Computed values

We ran SOGGA on rhombohedral In<sub>3</sub>BP<sub>3</sub>As (space group R3m, no. 160) and found that its mean atomic volume is 22.3 Å3/atom.
We ran LDA on MgCdHg2Te4 (space group Pm) and found that its mean atomic volume is 33.2 Å3/atom.
When hexagonal CaYPd<sub>4</sub>Al<sub>2</sub> (space group P-6m2, no. 187) is calculated with PBEsol, the mean atomic volume is 18.6 Å3/atom.
When Sn3Si2Ge (space group Imm2) is calculated with GFN1-xTB (tight binding), the mean atomic volume is 27.5 Å3/atom.
We ran LDA on Al2BPAs2 (space group P3m1) (-1% biaxial strain in the (0001) plane) and found that its mean atomic volume is 18.4 Å3/atom.
When trigonal In<sub>2</sub>Al<sub>4</sub>P<sub>3</sub>Sb<sub>3</sub> (space group P3m1, no. 156) ((11-20) in-plane biaxial strain of -3%) is calculated with PBEsol, the mean atomic volume is 25.3 Å3/atom.
We ran MACE-MPA-0 (machine-learned potential) on hexagonal Gd<sub>2</sub>O<sub>2</sub>S and found that its mean atomic volume is 17.3 Å3/atom. In experiments on it, the volume is 17.12 Å³/atom (diffraction).
We ran PET-MAD-S 1.6+D3(BJ) (machine-learned potential) on monoclinic CsK<sub>4</sub>F<sub>5</sub> (space group C2/m, no. 12) and found that its mean atomic volume is 20.0 Å3/atom.
When monoclinic BaAg<sub>2</sub>SiSeS<sub>3</sub> (space group Cm, no. 8) is calculated with PET-OMat-S+D3(BJ) (machine-learned potential), the mean atomic volume is 23.2 Å3/atom.
When rhombohedral Mg<sub>2</sub>Hg<sub>2</sub>ZnS<sub>5</sub> (space group R3m, no. 160) is calculated with HISS+SOC, the mean atomic volume is 23.0 Å3/atom.
We ran LDA on orthorhombic LiTlI<sub>2</sub> (space group Cmcm, no. 63) and found that its mean atomic volume is 33.1 Å3/atom.
We ran HSE06 on tetragonal BaMg (space group P4/mmm, no. 123) and found that its mean atomic volume is 42.3 Å3/atom.